{"compound": "InGaSe2", "space_group": "P4/ncc", "method": "HSE06", "calculated band gap [eV]": 0.0}
{"compound": "orthorhombic SnSi11 (tin silicide)", "space_group": "Pmm2, no. 25", "system": "lattice fixed to that of GeSi11", "method": "HSE06", "remark": "doubtful: the step to a band edge, which was taken from another method's bands, may not hold here", "calculated band gap [eV]": 0.7}
{"compound": "Si2CN4", "space_group": "Aea2", "system": "+3.6% biaxial strain in the (001) plane", "method": "PBE0@PBE", "calculated band gap [eV]": 6.3}
{"compound": "cubic Al3InN4 (aluminum indium nitride)", "space_group": "Pm-3m, no. 221", "method": "LDA", "calculated band gap [eV]": 2.0}
{"compound": "rhombohedral InGaAl2O6 (indium gallium aluminum oxide)", "space_group": "R3, no. 146", "method": "PBE", "calculated band gap [eV]": 3.1}
{"compound": "tetragonal CuVOTe", "space_group": "P4/nmm, no. 129", "method": "PBEsol", "calculated band gap [eV]": 0.0}
{"compound": "HfSSe", "space_group": "P3m1", "method": "optB88-vdW", "calculated band gap [eV]": 0.8}
{"compound": "trigonal Ga6Al2P7As", "space_group": "P3m1, no. 156", "system": "biaxially strained by +2.25% in the (0001) plane", "method": "PBEsol", "calculated band gap [eV]": 0.9}
{"compound": "K2S3", "space_group": "Cmc21", "system": "+3% biaxial strain in the (001) plane, other dimensions held", "method": "HSE06@PBE", "calculated band gap [eV]": 2.3}
{"compound": "trigonal Zn3S2Se", "space_group": "P3m1, no. 156", "method": "B3LYP", "calculated band gap [eV]": 2.7}
{"compound": "Ge3Si3N8", "space_group": "Pm", "system": "+0.75% biaxial strain in the (100) plane", "method": "PBE+D3(BJ)", "calculated band gap [eV]": 3.1}
{"compound": "orthorhombic Hf2S3Se", "space_group": "Imm2, no. 44", "method": "rev-vdW-DF2", "remark": "doubtful: the gap is so narrow that the bands may be crossed or inverted", "calculated band gap [eV]": 0.1}
{"compound": "trigonal Ta6CN2", "space_group": "P-31c, no. 163", "method": "r2SCAN", "calculated band gap [eV]": 0.0}
{"compound": "Ba2ZrSnO6", "space_group": "P4/mmm", "system": "+2.4% biaxial strain in the (110) plane", "method": "r²SCAN+rVV10", "calculated band gap [eV]": 3.6, "experimental value": "unstrained BaZr0.5Sn0.5O3 (alloy, Pm-3m): band gap 4.2 eV (UV-vis diffuse reflectance at room temperature)"}
{"compound": "monoclinic Nb3ZrCN3", "space_group": "Pm, no. 6", "system": "biaxially strained by +2.4% in the (001) plane", "method": "PBEsol", "calculated band gap [eV]": 0.0}
{"compound": "scheelite-type AgTcO4", "space_group": "I41/a", "system": "+1% uniaxial strain along [001]", "method": "r²SCAN+SOC", "calculated band gap [eV]": 1.6}